Simulation summary

Q: What does DFT (PBE) give for WO3 (P-421m) (-0.75% biaxial strain in the (001) plane)?
A: The volume is 14.2 Å³/atom.
As measured, unstrained WO3 (P21/c) has a volume of 13.22 Å³/atom (diffraction).

Task: estimate the PET-OMat-S (machine-learned potential) result for ScTaC₂ (P6₃/mmc) ((112̄0) biaxial strain, ε = -0.5%).
Answer: volume 11.8 Å³/atom

Task: estimate the DFT (PBE) result for BiScO₃ (R3̄c).
Answer: volume 13.4 Å³/atom
Measurements on BiScO3 (C2) find a volume of 13.73 Å³/atom (diffraction).

Q: What does PET-OMAD-S+D3(BJ) (machine-learned potential) give for Mg₃BiPAs₂ (P6̄m2) (under an applied pressure of 2 GPa)?
A: The volume is 27.1 Å³/atom.

Q: What does DFT-LDA give for NiAuSn₈ (C222)?
A: The volume is 22.9 Å³/atom.

Q: What does DFT (PBE) give for LaNi₃Pb₂ (P6/mmm)?
A: The volume is 20.3 Å³/atom.

Q: What does PBE+U give for Na₂VOF₅ (P3₁)?
A: The volume is 13.4 Å³/atom.

Task: estimate the DFT-LDA result for AlB2N3 (Cm).
Answer: volume 9.0 Å³/atom

Task: estimate the r2SCAN meta-GGA result for wurtzite AlAs ((101̄0) biaxial strain, ε = +2.4%).
Answer: volume 23.7 Å³/atom
Experimentally, unstrained AlAs (F-43m) has a volume of 22.67 Å³/atom (diffraction).

Q: What does DFT (PBEsol) give for LiPd (P6̄m2)?
A: The volume is 13.7 Å³/atom.
As measured, LiPd (P-6m2) has a volume of 13.85 Å³/atom (diffraction).

Task: estimate the DFT (PBEsol) result for ScGe (Cmcm).
Answer: volume 18.6 Å³/atom

Q: What does AM05 give for ordered In₀.₆₂₅Ga₀.₃₇₅Se (C2)?
A: The volume is 26.6 Å³/atom.

Q: What does DFT-LDA give for InBN2 (P-6m2)?
A: The volume is 14.5 Å³/atom.

Q: What does DFT-LDA give for ordered Hf₀.₁₂₅Ti₀.₈₇₅Si (Cm) (-1.6% [010] uniaxial strain)?
A: The volume is 14.4 Å³/atom.

Task: estimate the DFT (PBE) result for MgCo₆Ge₆ (P6/mmm) ((101̄0) biaxial strain, ε = +1%).
Answer: volume 13.4 Å³/atom
Experiment gives unstrained MgCo6Ge6 (P6/mmm) a volume of 13.27 Å³/atom (diffraction).

Q: What does DFT (PBE) give for InPO₄ (Cmmm)?
A: The volume is 10.3 Å³/atom.
In experiments on InPO4 (Cmcm), the volume is 11.75 Å³/atom (diffraction).